{"formula": "tetragonal NbPd2Al", "sg": "P4/mmm", "case": "at 2 GPa", "xc": "MACE-MPA-0 (machine-learned potential)", "frequency of the lowest Γ-point optical mode (negative values denote imaginary frequencies) [cm-1]": 106.4}
{"formula": "MnZn3N", "sg": "P4/mmm", "xc": "LDA", "net magnetization [μ_B/atom]": 0.5}
{"formula": "tetragonal Cs2CaBr2I2", "sg": "I4/mmm", "xc": "PBEsol", "static ε_r": 7}
{"formula": "LaCuAuGe2", "sg": "I-4m2", "xc": "r2SCAN", "bulk resistivity at room temperature [micro-ohm cm]": 27}
{"formula": "tetragonal Rb2VF4", "sg": "I4/mmm", "case": "-1% biaxial strain in the (001) plane", "xc": "LDA", "largest atomic spin magnetic moment [μ_B]": 2.574}
{"formula": "rhombohedral In3Ga2N4As", "sg": "R3m", "xc": "PBEsol", "remark": "without LO-TO splitting", "highest-frequency Γ mode without LO–TO splitting [cm-1]": 639}
{"formula": "cubic NbPtGa", "sg": "F-43m", "xc": "vdW-DF-C09", "volume per atom [A^3/atom]": 18}
{"formula": "InBP2", "sg": "R3m", "case": "-1.2% uniaxial strain along [1-100]", "xc": "PBEsol", "DOS near E_F (about ±0.2 eV) [states/eV per atom]": 0.119, "energy relative to the unstrained structure [meV atom⁻¹]": 0.753, "applied uniaxial stress (σ > 0 for tension) [GPa]": -1.094}
{"formula": "BaScSn", "sg": "P4/nmm", "xc": "SevenNet-l3i5 (machine-learned potential)", "remark": "doubtful: it relaxed to a cell whose proportions differ from the given one's by over 8%", "volume per atom [A^3/atom]": 35}
{"formula": "hexagonal InSnSb", "sg": "P6_3mc", "case": "+1.2% uniaxial strain along [0001]", "xc": "mBEEF", "volume per atom [A^3/atom]": 29}
{"formula": "monoclinic Sc2SnGeO7", "sg": "Cm", "xc": "HSE06", "average nearest-neighbor distance around Ge (CN = 4) [Å]": 1.752, "average nearest-neighbor distance around Sn (CN = 4) [Å]": 1.952}
{"formula": "cubic Zn2Si", "sg": "Fm-3m", "xc": "PET-OMat-S (machine-learned potential)", "G_H [GPa]": 15.76, "E_VRH [GPa]": 43.95, "C11 [GPa]": 84.18, "C12 [GPa]": 61.52, "C44 [GPa]": 19.66, "ν_VRH": 0.394}
{"formula": "SmGaSe2", "sg": "Pm", "xc": "PBEsol", "volumetric mass density [g cm⁻³]": 6.969, "mean nearest-neighbour (NN) spacing [Å]": 2.647, "lattice constant a [Å]": 3.952, "lattice parameter b [Å]": 4.166, "lattice parameter c [Å]": 5.806, "lattice angle β of the conventional cell [degrees]": 109.5}
{"formula": "rhombohedral AgTlSe2", "sg": "R-3m", "case": "+2.4% biaxial strain in the (11-20) plane, other dimensions held", "xc": "r2SCAN", "frequency of the lowest Γ-point optical mode (negative values denote imaginary frequencies) [cm-1]": -30.49}
{"formula": "monoclinic GaAl3As2BiSb", "sg": "Cm", "xc": "PET-OMat-S (machine-learned potential)", "remark": "without LO-TO splitting", "highest-frequency Γ mode without LO–TO splitting [cm-1]": 339}
{"formula": "rhombohedral ZrS2", "sg": "R-3m", "case": "+3% biaxial strain in the (0001) plane", "xc": "r²SCAN+D3(BJ)", "volume per atom [A^3/atom]": 24}
{"formula": "Ag2ZnTiTe4", "sg": "I-4", "xc": "LDA", "frequency of the lowest Γ-point optical mode (negative values denote imaginary frequencies) [cm-1]": 31.38}
{"formula": "tetragonal Ni2PdSn", "sg": "P4/mmm", "xc": "PBEsol", "G_H [GPa]": 79.26, "E_VRH [GPa]": 208.1, "frequency of the highest optical mode at Γ in the computed cell [cm-1]": 259.8, "ν_VRH": 0.313, "polycrystalline longitudinal elastic wave velocity v_l [km s⁻¹]": 5.271, "transverse sound velocity v_t of the polycrystalline aggregate [km s⁻¹]": 2.751}
{"formula": "LuBiV2O8", "sg": "I-4", "xc": "AM05+U", "remark": "doubtful", "direction-averaged hole mass m_h (harmonic mean) [m_e]": 1.549}
{"formula": "tetragonal La2GaNiB2N2", "sg": "P-4m2", "xc": "SevenNet-0 (machine-learned potential)", "formation energy [eV atom⁻¹]": -1.0}
{"formula": "hexagonal Mg2ScZn6", "sg": "P6/mmm", "xc": "vdW-DF", "volume per atom [A^3/atom]": 17}
{"formula": "kesterite Cu2ZnSnSe4", "sg": "I-4", "case": "at 3 GPa", "xc": "GW (G₀W₀@r²SCAN)", "computed smallest direct gap [eV]": 0.370, "experimental value": "Cu2ZnSnSe4 (kesterite, I-4) at ambient pressure: band gap = 1.0 eV (approximate value)"}
{"formula": "monoclinic Ba2CdAl2O6", "sg": "C2/m", "xc": "HSE06", "computed smallest direct gap [eV]": 3.628}
{"formula": "cubic Rb2KIrO6", "sg": "Fm-3m", "xc": "PBEsol", "electron effective mass [m_e]": 1.09}
{"formula": "cubic YCo4Ga", "sg": "F-43m", "case": "-3% uniaxial strain along [001], other dimensions held", "xc": "HSE06", "computed band gap [eV]": 0.0}
{"formula": "tetragonal Cs2Li4Br5Cl", "sg": "I-42m", "case": "at 1.5 GPa", "xc": "PET-OMat-S+D3(BJ) (machine-learned potential)", "frequency of the lowest Γ-point optical mode (negative values denote imaginary frequencies) [cm-1]": 56.97}
{"formula": "rhombohedral YInCO", "sg": "R-3m", "xc": "LDA", "computed band gap [eV]": 0.6}
{"formula": "tetragonal Ce2BiO2", "sg": "I4/mmm", "xc": "WC", "volume per atom [A^3/atom]": 20, "experimental value": "volume = 22.35 Å³/atom (diffraction)"}
{"formula": "tetragonal Ga4P3Sb", "sg": "I-42m", "xc": "PET-OMat-S (machine-learned potential)", "volume per atom [A^3/atom]": 23}
{"formula": "monoclinic InAl2GaBAs5", "sg": "Cm", "case": "+3% biaxial strain in the (001) plane", "xc": "HSE06", "frequency of the lowest Γ-point optical mode (negative values denote imaginary frequencies) [cm-1]": 60.52}
{"formula": "orthorhombic BiPO4", "sg": "Cmcm", "xc": "LDA", "volume per atom [A^3/atom]": 13, "experimental value": "BiPO4 (P21/m): volume = 13.44 Å³/atom (diffraction)"}
{"formula": "RbLiCd3O4", "sg": "Cm", "case": "+1% uniaxial strain along [010]", "xc": "HSE06", "volume per atom [A^3/atom]": 16}